DFT results

| Compound | Space group | Case | Theory | Remark | Average volume per atom [A^3/atom] | observed |
|---|---|---|---|---|---|---|
| tausonite (SrTiO3) | - | - | optB88-vdW | - | 12.1 | volume = 11.91 Å³/atom (diffraction) |
| Cd3ZnTe4 | Cm | -3% biaxial strain in the (001) plane | DFT (LDA) | - | 31.2 | - |
| PtAg3 | Pm-3m | +2.25% biaxial strain in the (001) plane | SevenNet-l3i5 (machine-learned potential) | - | 17.5 | - |
| Ga3Al3N4P2 | Cm | - | DFT (PBEsol) | - | 13.5 | - |
| AgC12 | P6/mmm | - | vdW-DF-cx | doubtful: it relaxed to a cell whose proportions differ from the given one's by over 8% | 10.6 | - |
| Hf3Ta3Al6C10 | P-3m1 | - | DFT (PBEsol) | - | 11.4 | - |
| W3MoSi8 | C2/m | - | optB88-vdW | - | 13.8 | - |
| α-Si3N4 | - | -1.6% biaxial strain in the (10-10) plane | DFT (PBE) | - | 10.4 | unstrained Si3N4 (P31c): volume = 10.49 Å³/atom (diffraction) |
| TaSbO5 | Pmma | - | PET-MAD-S 1.6 (machine-learned potential) | - | 13.7 | - |
| As2Se3 | C2/m | +2% uniaxial strain along [001] | PBE+D3(BJ) | - | 23.1 | unstrained As2Se3 (C2/m): volume = 23.13 Å³/atom (diffraction) |
| Cd4S3Se | Amm2 | - | DFT (PBE) | - | 27.0 | - |
| HfSTe | P63mc | - | PBE+D3(BJ) | - | 25.2 | - |
| In2GaAs3 | I-4m2 | - | PBE+D3 | - | 27.4 | - |
| YAl5N6 | P3m1 | - | PET-OMat-S+D3(BJ) (machine-learned potential) | - | 11.5 | - |
| Cs2PtC2 | P-3m1 | - | DFT (PBE) | - | 30.2 | volume = 28.71 Å³/atom (diffraction) |
| BaAl2HfO6 | I-42m | - | DFT (r2SCAN) | - | 10.7 | - |
| GaAl5P3As3 | P3m1 | - | DFT (r2SCAN) | - | 21.7 | - |
| Sc2YBAs4 | Pmmm | at 5 GPa | DFT (PBEsol) | - | 18.3 | - |
| Ge5Si3 | P3m1 | - | GFN1-xTB (tight binding) | - | 23.4 | - |
| 1T-SnS2 | - | - | PBE+D3(BJ) | - | 22.5 | - |
| Ru11Mo | Pmm2 | - | MS2 | - | 13.4 | - |
| Pb2SSe | P2/m | +2% biaxial strain in the (010) plane | DFT (PBEsol) | - | 27.7 | - |
| PtCd2 | Fm-3m | - | DFT (PBE) | - | 22.3 | - |
| 10H-ZnS | - | -2% uniaxial strain along [1-100] | Stillinger-Weber (force field) | - | 19.7 | unstrained ZnS (10-layer polytype, P63mc): volume = 19.76 Å³/atom (diffraction) |
| Pt6GeSi2 | P31m | - | DFT (PBEsol) | doubtful: the cell's symmetry or starting geometry may have kept it from a lower structure | 14.6 | - |
| Ga3AlN3As | P3m1 | - | MACE-MPA-0 (machine-learned potential) | - | 13.7 | - |
| NbReSTe3 | P3m1 | - | rev-vdW-DF2 | - | 23.8 | - |
| β-Sn | I41/amd | +1% biaxial strain in the (001) plane | GFN1-xTB (tight binding) | - | 22.6 | unstrained Sn (I41/amd): volume = 27.05 Å³/atom (diffraction) |
| NaLaSn2O6 | I-42m | - | DFT (PBE) | - | 13.3 | - |
| CdZnTe2 | P-4m2 | +2.4% biaxial strain in the (110) plane | bond-order (force field) | - | 31.3 | - |
| SrSbSe2F | P4/nmm | +1.2% biaxial strain in the (001) plane | SevenNet-l3i5+D3(BJ) (machine-learned potential) | - | 24.0 | - |
| trigonal Se | P3221 | - | DFT (r2SCAN) | doubtful: it relaxed to a cell whose proportions differ from the given one's by over 8% | 29.0 | volume = 27.26 Å³/atom (diffraction) |